Calculations on alpha-CuGaO2 (under 15 GPa pressure) with PET-OMAD-S (machine-learned potential) yield a cell volume per atom of 10.1 A^3/atom. As measured, CuGaO2 (R-3m) at ambient pressure has a volume of 11.32 Å³/atom (diffraction).
Calculations on In2BP3 (space group I-4m2) with PBE+D3 (remark: doubtful: the gap is so narrow that the bands may be inverted) yield a CBM effective mass of 0.28 m_e.
Calculations on GaB3P4 (space group P-43m) with PET-OMAD-S (machine-learned potential) yield a heat of formation of -0.24 eV atom⁻¹.
Calculations on rock-salt MgS (space group Fm-3m) (+4.5% shear strain between [110] and [001]) with DFT-PBEsol yield a K_0 of 79 GPa. Measurements on unstrained MgS (Fm-3m) find a bulk modulus of 78.9 GPa.